First-principles data

compound  space group  theory  atomic volume [Å3/atom]  measured
Ra2Al2O5  Ima2  r²SCAN  15  -
Ru5Al6Ge  Immm  r²SCAN  14  -
Ba2Mg2Bi2Sb  C2/m  r2SCAN+rVV10  35  -
LuAlO3  P6_3/mmc  r²SCAN  11  -
Pd5SbSe2  I4/mmm  r2SCAN+rVV10  18  -
YbMg2RuH8  P-3m1  r²SCAN  9  -
Nd3Ru2Ge2  Pbcm  r²SCAN  22  -
La4Pt2Au3  P-3m1  r²SCAN  25  -
TmPdAl  Pnma  r²SCAN  19  -
Cs3Ce2BiTe6  C2/m  r2SCAN+rVV10  42  -
Tl2AgYBr6  P21/c  r2SCAN+rVV10  31  -
Ca12Zn6In  Im-3  r²SCAN  30  -
CaSn2S3  P2_1/m  r²SCAN  25  -
Pd5Cu6Zn  Immm  r²SCAN  13  -
RbNa8Ga3P6  Pnma  r²SCAN  24  volume 23.76 Å³/atom (200 K, diffraction)
Gd5Bi3  P6_3/mcm  r2SCAN+rVV10  30  -
Ag14AuTe  Amm2  r²SCAN  18  -
LiAc2IrO6  R-3  r²SCAN  13  -
BaLa2P  R3m  r2SCAN+rVV10  40  -
ordered Ba0.25Sr0.75SnO3  Pm  r²SCAN  13  -
Mg2CdP2  P3m1  r²SCAN  20  -
Zr3RhIr2Al3  P-62m  r²SCAN  17  -
Sc5ZrSn3  P6_3/mcm  r²SCAN  22  -
Li3U3S8  R-3m  r²SCAN  24  -